{"formula": "Ho3O3Br2Cl", "sg": "P4/nmm", "xc": "GGA-PBE", "formation energy per atom [eV/atom]": -3.0}
{"formula": "La3BN4", "sg": "Pna2_1", "xc": "r²SCAN", "density [g cm⁻³]": 6.38, "formation energy with respect to competing phases [meV per atom]": 38, "cohesive energy per atom [eV/atom]": 6.16}
{"formula": "LiV2O2F", "sg": "I4/mmm", "xc": "r2SCAN+rVV10", "calculated direct band gap [eV]": 1.32}
{"formula": "beta-CrPO4", "sg": "Cmcm", "xc": "r2SCAN+U", "V/N [A^3/atom]": 10, "experiment": "CrPO4 (Imma): volume 11.74 Å³/atom (diffraction)"}
{"formula": "TiVN2", "sg": "R-3m", "xc": "r²SCAN", "site magnetic moment (max.) [Bohr magnetons]": 1.40, "magnetisation μ0M [T]": 0.00, "magnitude of the spin polarization at the Fermi level [%]": 0.0, "magnetic energy difference ΔE = E_other − EFM (lowest-energy other order) [meV per magnetic atom]": -196.6}
{"formula": "SrCd2I6", "sg": "R-3m", "xc": "HSE06+D3", "calculated band gap [eV]": 3.2}
{"formula": "NaSr2GdTe4", "sg": "Cmmm", "xc": "r²SCAN", "site magnetic moment (max.) [Bohr magnetons]": 7.03, "magnetisation μ0M [T]": 0.00, "magnetic energy difference ΔE = E_other − EFM (lowest-energy other order) [meV per magnetic atom]": -1}
{"formula": "cubic Laves phase HfZn2", "xc": "GGA-PBE", "V/N [A^3/atom]": 17, "experiment": "volume 16.34 Å³/atom (diffraction)"}
{"formula": "Rb2CuF4", "sg": "Cmce", "xc": "r²SCAN", "formation energy per atom [eV/atom]": -2.5}
{"formula": "La2O2(CN2) (lanthanum dioxymonocyanamide)", "sg": "Fmmm", "xc": "r²SCAN", "density [g cm⁻³]": 5.18, "formation energy with respect to competing phases [meV per atom]": 74, "cohesive energy per atom [eV/atom]": 6.64}
{"formula": "WAlGe", "sg": "I4mm", "xc": "GGA-PBE", "net spin moment [μB per atom]": 0.0}
{"formula": "SrBr2 (strontium bromide)", "sg": "I4_1/amd", "xc": "HSE06", "calculated band gap [eV]": 5.8}
{"formula": "K2SnF6 (potassium hexafluorostannate)", "sg": "P-3m1", "xc": "r²SCAN", "formation energy per atom [eV/atom]": -3.0}
{"formula": "Na4AgTeO6", "sg": "C2/m", "xc": "r²SCAN", "V/N [A^3/atom]": 12}
{"formula": "delafossite CuFeO2", "sg": "R-3m", "xc": "r²SCAN", "density [g cm⁻³]": 5.55, "formation energy with respect to competing phases [meV per atom]": 29, "cohesive energy per atom [eV/atom]": 4.78, "experiment": "density 5.41 g/cm³ (delafossite, natural mineral)"}
{"formula": "Sr2CoSbO6", "sg": "Fm-3m", "case": "without spin polarization", "xc": "GGA-PBE", "shear modulus [GPa]": 92, "Young modulus [GPa]": 226}
{"formula": "TlBa2SbO6", "sg": "P-3m1", "xc": "r²SCAN", "density [g cm⁻³]": 7.47, "formation energy with respect to competing phases [meV per atom]": 43, "cohesive energy per atom [eV/atom]": 4.64}
{"formula": "La3Ru2N6", "sg": "I4/mmm", "xc": "r²SCAN", "net spin moment [μB per atom]": 0.0}
{"formula": "chalcopyrite cadmium silicon arsenide", "xc": "r²SCAN", "V/N [A^3/atom]": 24}
{"formula": "Ni4CdSi", "sg": "P4/mmm", "xc": "r²SCAN", "formation energy per atom [eV/atom]": 0.0}
{"formula": "CsK4CuSb2", "sg": "R-3m", "xc": "r2SCAN+rVV10", "V/N [A^3/atom]": 36}
{"formula": "AgHg2O2Cl", "sg": "P6_222", "xc": "r2SCAN+rVV10", "calculated band gap [eV]": 0.4}
{"formula": "ScCoAl", "sg": "Pnma", "xc": "r²SCAN", "formation energy per atom [eV/atom]": -0.4}
{"formula": "BiI3-type erbium iodide", "xc": "optB86b-vdW", "formation energy per atom [eV/atom]": -1.4, "experiment": "formation enthalpy -140 kcal/mol (298 K)"}
{"formula": "AgSH (silver hydrosulfide)", "sg": "Ama2", "xc": "r²SCAN", "formation energy per atom [eV/atom]": -0.1}
{"formula": "RaInGeH", "sg": "P3m1", "xc": "r²SCAN", "density [g cm⁻³]": 6.75, "cohesive energy per atom [eV/atom]": 3.02}
{"formula": "Ca2MnCl6", "sg": "C2/m", "xc": "r2SCAN+U", "formation energy per atom [eV/atom]": -2.3}
{"formula": "NiZrWO6", "sg": "P312", "xc": "r2SCAN+U", "density [g cm⁻³]": 6.86}
{"formula": "MnMo2O7", "sg": "R-3", "xc": "r2SCAN+U", "density [g cm⁻³]": 3.03, "formation energy with respect to competing phases [meV per atom]": 30}
{"formula": "Y2Fe2Ni15", "sg": "R-3m", "xc": "GGA-PBE", "net spin moment [μB per atom]": 0.6}
{"formula": "Na3SrTaO5", "sg": "P-1", "xc": "r²SCAN", "density [g cm⁻³]": 5.18, "formation energy with respect to competing phases [meV per atom]": 23, "cohesive energy per atom [eV/atom]": 5.31}
{"formula": "PaSbTe", "sg": "P4/nmm", "xc": "r2SCAN+rVV10", "bulk modulus B [GPa]": 70}